We ran HSE06+D3(BJ) on a neutral S vacancy (V_S) (site 1 of 4) in trigonal HfSn3S4Se4 (P3m1) (36-atom cell) (remark: doubtful) and found that its calculated largest spacing between adjacent energy levels near the Fermi level is 0.573 eV, its total spin magnetic moment of the cell is 0.500 μB and its highest spin magnetic moment among all atomic sites is 0.022 μB.
We ran GFN1-xTB (tight binding) on neutral F at an interstitial site (F_i) in orthorhombic ZrSSe (Pnma) (24-atom cell) (remark: doubtful: it relaxed to a cell whose proportions differ from the given one's by over 8%) and found that its calculated largest spacing between adjacent energy levels near the Fermi level is 0.418 eV and its calculated electronic gap between occupied and empty levels is 0.000 eV. In the lab, undoped ZrSSe (alloy, P-3m1) shows a band gap of 1.32 eV (optical absorption).
We ran TASK on orthorhombic CuAlSnSe4 (Imma) and found that its calculated largest spacing between adjacent energy levels near the Fermi level is 0.526 eV and its calculated electronic gap between occupied and empty levels is 0.526 eV. Experimentally, CuAlSnSe4 (tetragonal) has a band gap of 1.9 eV.
We ran HSEsol+SOC on Sr2LuBiO6 (P21/c) (remark: doubtful) and found that its calculated largest spacing between adjacent energy levels near the Fermi level is 3.528 eV.
We ran evGW0@r2SCAN on the neutral S self-interstitial (S_i) in rhombohedral BaS (barium sulfide) (R-3m) (under +0.8% of biaxial strain in the (111) plane, 32-atom cell) and found that its calculated largest spacing between adjacent energy levels near the Fermi level is 3.104 eV and its calculated electronic gap between occupied and empty levels is 3.104 eV. When undoped BaS (NaCl type, Fm-3m) is measured, the band gap is 3.81 eV (single crystal, 2 K, indirect, X conduction band to Gamma valence band).
When P substituting for N in a sheet of HfNAt (1 in 8) is calculated with HISS, the calculated largest spacing between adjacent energy levels near the Fermi level is 2.128 eV and the calculated electronic gap between occupied and empty levels is 2.128 eV.
We ran HISS on a neutral N vacancy (V_N) (site 5 of 8) in monoclinic GaAl4B3N8 (Cm) (48-atom cell) and found that its calculated largest spacing between adjacent energy levels near the Fermi level is 2.519 eV, its calculated electronic gap between occupied and empty levels is 1.801 eV, its total spin magnetic moment of the cell is 1 μB and its highest spin magnetic moment among all atomic sites is 0.062 μB.
We ran HSE on trigonal BeZn3Te4 (P3m1) and found that its calculated largest spacing between adjacent energy levels near the Fermi level is 2.533 eV and its calculated electronic gap between occupied and empty levels is 2.533 eV.
When a Te substitutional on Ge (Te_Ge) in β-germanium nitride (1 in 12) is calculated with TASK, the calculated largest spacing between adjacent energy levels near the Fermi level is 1.835 eV and the calculated electronic gap between occupied and empty levels is 1.835 eV.
We ran HSE on monoclinic Ga4Al8P11Se (Cm) and found that its calculated largest spacing between adjacent energy levels near the Fermi level is 1.934 eV and its calculated electronic gap between occupied and empty levels is 0.000 eV.
When a Ca substitutional on Sr (Ca_Sr) in rock-salt strontium oxide (Fm-3m) (1 in 16) is calculated with HSE, the calculated largest spacing between adjacent energy levels near the Fermi level is 4.787 eV and the calculated electronic gap between occupied and empty levels is 4.787 eV. In experiments on undoped SrO (Fm-3m), the band gap is 5.77 eV.
We ran HSE on orthorhombic Rb2MnSe2 (Ibam) (remark: not the ground state) and found that its calculated largest spacing between adjacent energy levels near the Fermi level is 2.508 eV, its calculated electronic gap between occupied and empty levels is 2.508 eV and its highest spin magnetic moment among all atomic sites is 4.543 μB.
We ran GGA-PBEsol on a neutral Te vacancy (V_Te) (site 3 of 6) in triclinic Cd4Hg3SeTe6 (P1) (28-atom cell) and found that its calculated largest spacing between adjacent energy levels near the Fermi level is 0.556 eV and its calculated electronic gap between occupied and empty levels is 0.556 eV.
We ran r²SCAN on a P substitutional on O (P_O) (next to 1 Ti and 3 Zn) in ordered inverse spinel zinc orthotitanate (1 in 16) (remark: doubtful) and found that its calculated largest spacing between adjacent energy levels near the Fermi level is 0.446 eV. Measurements on undoped Zn2TiO4 (cubic inverse spinel, Fd-3m) find an optical gap of 3.56 eV (direct Tauc plot, phase assigned within multiphase powder, diffuse reflectance Tauc plot).
We ran PBEsol+SOC on a neutral Zn vacancy (V_Zn) (site 1 of 2) in orthorhombic MgZnO2 (C222) (24-atom cell) (remark: doubtful) and found that its calculated largest spacing between adjacent energy levels near the Fermi level is 1.606 eV. When Mg0.5Zn0.5O (alloy) is measured, the band gap is 4.5 eV (film, metastable solid solution).
We ran HSE on a Mn substitutional on Li (Mn_Li) (12-fold site) in rhombohedral Li8PtO6 (R-3) (6.25% Mn) and found that its calculated largest spacing between adjacent energy levels near the Fermi level is 3.175 eV, its calculated electronic gap between occupied and empty levels is 3.175 eV, its total spin magnetic moment of the cell is 4 μB and its highest spin magnetic moment among all atomic sites is 3.373 μB.
When Ge substituting for N (4-fold site) in Mg3BN3 (P63/mmc) (1 in 18) is calculated with HSE, the calculated largest spacing between adjacent energy levels near the Fermi level is 0.682 eV, the total spin magnetic moment of the cell is 1 μB and the highest spin magnetic moment among all atomic sites is 0.314 μB.
When a Re substitutional on Ge (Re_Ge) in orthorhombic Ge2N2O (Cmc21) (12.5% Re) is calculated with GW (G₀W₀@r2SCAN), the calculated largest spacing between adjacent energy levels near the Fermi level is 2.223 eV and the calculated electronic gap between occupied and empty levels is 1.854 eV.
When the neutral S self-interstitial (S_i) in tetragonal FeIn2S4 (iron indium sulfide) (I-42m) (35-atom cell) is calculated with HSE (remark: doubtful), the calculated largest spacing between adjacent energy levels near the Fermi level is 1.335 eV. Measurements on undoped FeIn2S4 (alloy, Fd-3m) find a band gap of 1.45 eV (80 K, optical transmission).
When Co substituting for Ti in TiS3 (P21/m) (1 in 8) is calculated with r²SCAN, the calculated largest spacing between adjacent energy levels near the Fermi level is 0.290 eV and the calculated electronic gap between occupied and empty levels is 0.290 eV. In the lab, undoped TiS3 (P21/m) shows a band gap of 1.3 eV.
When chalcopyrite-type zinc germanium phosphide is calculated with HSE, the calculated largest spacing between adjacent energy levels near the Fermi level is 1.927 eV and the calculated electronic gap between occupied and empty levels is 1.927 eV. Experimentally, it has a band gap of 2.2 eV.
We ran r2SCAN+D3(BJ) on Bi substituting for Sb in RbGaSbH (P3m1) (1 in 9) and found that its calculated largest spacing between adjacent energy levels near the Fermi level is 0.895 eV and its calculated electronic gap between occupied and empty levels is 0.895 eV.
We ran GGA-PBEsol on a neutral S vacancy (V_S) (next to 4 Zn) in hexagonal CdZn2S2Se (P63mc) (48-atom cell) and found that its calculated largest spacing between adjacent energy levels near the Fermi level is 1.279 eV and its calculated electronic gap between occupied and empty levels is 1.279 eV.
When a Zr substitutional on Y (Zr_Y) in YAG (YAG) (1 in 12) is calculated with DD-RSH-CAM, the calculated largest spacing between adjacent energy levels near the Fermi level is 4.990 eV, the calculated electronic gap between occupied and empty levels is 3.198 eV, the total spin magnetic moment of the cell is 1 μB and the highest spin magnetic moment among all atomic sites is 0.666 μB. As measured, undoped Y3Al5O12 (garnet, Ia-3d) has an optical gap of 6.4 eV (single crystal).
When a Zn substitutional on In (Zn_In) (site 2 of 2) in rhombohedral RbScIn2Cl6 (R3) (1 in 6) is calculated with GGA-PBEsol (remark: doubtful: the moment doesn't fit the electron count, so bands are partly filled on this k-mesh), the calculated largest spacing between adjacent energy levels near the Fermi level is 1.050 eV and the calculated electronic gap between occupied and empty levels is 0.000 eV.
When MnCrAlO4 (Imma) is calculated with DD-r2SCANH, the calculated largest spacing between adjacent energy levels near the Fermi level is 4.276 eV, the calculated electronic gap between occupied and empty levels is 4.276 eV and the highest spin magnetic moment among all atomic sites is 4.243 μB.
We ran r²SCAN on a Na substitutional on Ca (Na_Ca) in orthorhombic CaSn2O4 (Imma) (25% Na) and found that its calculated largest spacing between adjacent energy levels near the Fermi level is 1.687 eV and its calculated electronic gap between occupied and empty levels is 0.000 eV.
We ran HISS on a neutral Fe interstitial in RaFeTeO6 (P312) (27-atom cell) (remark: doubtful: the run may have ended in a false, metastable or unconverged electronic or spin state) and found that its calculated largest spacing between adjacent energy levels near the Fermi level is 2.437 eV, its calculated electronic gap between occupied and empty levels is 0.000 eV, its total spin magnetic moment of the cell is 12 μB and its highest spin magnetic moment among all atomic sites is 3.585 μB.
When a neutral Mg-on-Pb antisite (Mg_Pb) (site 2 of 2) in monoclinic MgPb2SnTe4 (P2/m) (32-atom cell) is calculated with HISS, the calculated largest spacing between adjacent energy levels near the Fermi level is 0.635 eV and the calculated electronic gap between occupied and empty levels is 0.635 eV.
When a neutral O vacancy (V_O) (next to 2 Mn and 1 Ti) in monoclinic TiMnO4 (P21/c) (36-atom cell) is calculated with DD-PBE0, the calculated largest spacing between adjacent energy levels near the Fermi level is 1.121 eV, the calculated electronic gap between occupied and empty levels is 1.121 eV, the total spin magnetic moment of the cell is 0.000 μB and the highest spin magnetic moment among all atomic sites is 3.160 μB.
When a Mg substitutional on Ca (Mg_Ca) in tetragonal CaCu2O4 (I41/a) (1 in 4) is calculated with PBEsol+U, the calculated largest spacing between adjacent energy levels near the Fermi level is 0.682 eV and the calculated electronic gap between occupied and empty levels is 0.682 eV.
When Sb substituting for N (3-fold site) in P4N6O (Pnnm) (1 in 24) is calculated with PBE0, the calculated largest spacing between adjacent energy levels near the Fermi level is 4.913 eV and the calculated electronic gap between occupied and empty levels is 4.913 eV.